First-principles data

HSEsol predicts that Ge2As2Te5 [P-3m1, No. 164] (+2.4% biaxial strain in the (0001) plane) (remark: doubtful: the step to a band edge, which was taken from another method's bands, may not hold here) has a calculated band gap of 0.4 eV.
DFT-r2SCAN predicts that Ga2PAs [Pmn21] (+2% biaxial strain in the (001) plane) (remark: without LO-TO splitting) has a highest zone-center phonon frequency of 359 cm⁻¹.
DFT-r2SCAN gives a sheet of InGa5Te6 an electron affinity of 3.5 eV.
DFT-HSE06 predicts that SrFe2HfO6 [P4/mmm, No. 123] has a largest spin moment on one atom of 3.944 μB.
HSEsol gives Ruddlesden-Popper Sr2TiO4 a calculated band gap of 3.4 eV. As measured, Sr2TiO4 (I4/mmm) has an optical gap of 3.46 eV (from a Tauc plot for an indirect gap, at an unstated temperature, by diffuse reflectance, on a powder).
DFT-PBE predicts that Pb3Sn [P-4m2, No. 115] has a volume of 42 Å³ per atom.
MACE-MPA-0 (machine-learned potential) gives Zn6S3Se2Te [P3m1, No. 156] a volume of 23 Å³ per atom.
DFT-PBE gives SiPdGe [P4/nmm, No. 129] a density of 6.839 g/cm³, a mean distance to the nearest neighbour of 2.568 Å, a lattice constant a of 3.422 Å, a lattice constant c of 8.592 Å and a mean distance from the Si site to its 12 nearest neighbours of 2.939 Å.
DFT-PBE predicts that CdHg2SeTe2 [P3m1] (+5.4% shear strain between [1-100] and [11-20]) has an energy relative to the unstrained cell of 4.481 meV/atom and a shear stress of 0.814 GPa.
PET-OMAD-S (machine-learned potential) predicts that vacancy-ordered double perovskite Cs2SnI6 (+1% uniaxial strain along [001]) has a lowest optical phonon at the zone centre (negative if imaginary) of 12.32 cm⁻¹.
CHGNet 0.3.0+D3(BJ) (machine-learned potential) gives ordered Cd0.5Zn0.5S0.5Se0.5 [P3m1, No. 156] (remark: without LO-TO splitting) a highest zone-center phonon frequency of 262 cm⁻¹.
rigid-ion Morse (force field) predicts that ordered Ba0.5Ca0.5TiO3 [Imm2, No. 44] (+1% biaxial strain in the (100) plane) (remark: doubtful) has an energy relative to the unstrained cell of 2.627 meV/atom and a mean in-plane stress, positive in tension of 3.407 GPa.
DFT (LDA) gives Ni4Al2BiSb [Pm, No. 6] (+1% uniaxial strain along [001]) a lattice constant a of 5.198 Å, a lattice constant b of 3.835 Å, a lattice constant c of 5.814 Å, a density of 8.876 g/cm³, a mean distance to the nearest neighbour of 2.451 Å and a shortest distance from Ni to its first shell of neighbours of 2.383 Å.
DFT-PBEsol predicts that cinnabar (HgS) [P3221, No. 154] has a calculated smallest direct gap of 1.131 eV. Experimentally, it has a band gap of 2.27 eV (roughly, an optical gap, at an unstated temperature).
LAK predicts that ordered PbHf0.5Ti0.5O3 [P4mm, No. 99] has a volume of 14 Å³ per atom.
LAK gives TiSi2O6 [C2, No. 5] (+2% uniaxial strain along [010]) a hole mass (harmonic mean over directions) of 2.925 m_e, an energy relative to the unstrained cell of 0.765 meV/atom and a uniaxial stress, positive in tension of 1.194 GPa.
PBE+D3(BJ) gives Sr2MgGe2O7 [P-421m, No. 113] (remark: doubtful: it includes the strain energy of another functional's geometry) a formation energy of -2.4 eV per atom.
Stillinger-Weber (force field) predicts that zinc-blende CdSe [F-43m, No. 216] (+0.75% shear strain between [001] and [110]) has an energy relative to the unstrained cell of 0.174 meV/atom and a shear stress of 0.268 GPa.
DFT-PBE predicts that MgCd2MnS4 [Pm, No. 6] has a net magnetic moment of 0.6 μB per atom.
DFT-PBEsol gives Heusler TiFe2Sn (remark: without LO-TO splitting) a highest zone-center phonon frequency of 273 cm⁻¹.
HSE06@PBE predicts that orthorhombic ZnSiN2 has a calculated band gap of 4.9 eV.
PET-OMat-S (machine-learned potential) predicts that Zn3SSeTe [P3m1, No. 156] (remark: without LO-TO splitting) has a highest zone-center phonon frequency of 286 cm⁻¹.
PET-OMAD-S+D3(BJ) (machine-learned potential) predicts that ZnSO4 [Pnma, No. 62] (+1.6% uniaxial strain along [010], other dimensions held) has an energy relative to the unstrained cell of 0.998 meV/atom and a uniaxial stress, positive in tension of 1.713 GPa.
DFT-r2SCAN gives Li2CuFeO3 [P42/mnm, No. 136] a largest spin moment on one atom of 3.490 μB.
DFT-PBE predicts that ordered MnS0.5Te0.5 [Cm, No. 8] has a density of 4.168 g/cm³, a mean distance to the nearest neighbour of 2.518 Å, a lattice constant a of 15.56 Å, a lattice constant b of 4.233 Å, a lattice constant c of 7.372 Å and a β of the conventional cell of 117.8 °.
PET-OMAD-S (machine-learned potential) predicts that WO3 [Pm-3m, No. 221] (-3% uniaxial strain along [110], other dimensions held) (remark: without LO-TO splitting) has a highest zone-center phonon frequency of 670 cm⁻¹.
PET-OMat-S (machine-learned potential) gives ThGeSe [I4/mmm, No. 139] (+1.2% uniaxial strain along [100]) a volume of 25 Å³ per atom.
MACE-MPA-0 (machine-learned potential) predicts that TaAs [I41md] (remark: without LO-TO splitting) has a highest zone-center phonon frequency of 257 cm⁻¹. As measured, it has a highest zone-centre phonon of 261 cm⁻¹ (at room temperature, by polarised Raman scattering, on a single crystal).
DFT-PBE predicts that GeVCSn [P-4m2, No. 115] (on the lattice of GeSiCSn) has a calculated band gap of 0.0 eV.
PET-OMat-S (machine-learned potential) gives NiHfO3 [R-3] a shear modulus (Hill average) of 75.33 GPa, a Young's modulus (Hill average) of 195.8 GPa, an elastic constant C11 of 293.5 GPa, an elastic constant C12 of 153.9 GPa, an elastic constant C13 of 93.15 GPa and an elastic constant C33 of 227.2 GPa.
DFT-PBEsol gives ordered Sn0.5Ge1.5SiN4 [Pm, No. 6] (+3% biaxial strain in the (001) plane) a lattice constant a of 8.210 Å, a lattice constant b of 3.164 Å, a lattice constant c of 7.998 Å, a density of 4.699 g/cm³, a mean distance to the nearest neighbour of 1.812 Å and a shortest distance from N to its first shell of neighbours of 1.706 Å.
PET-OMat-S (machine-learned potential) predicts that Hf2Nb2N3 [R3m, No. 160] has a lowest optical phonon at the zone centre (negative if imaginary) of 62.44 cm⁻¹.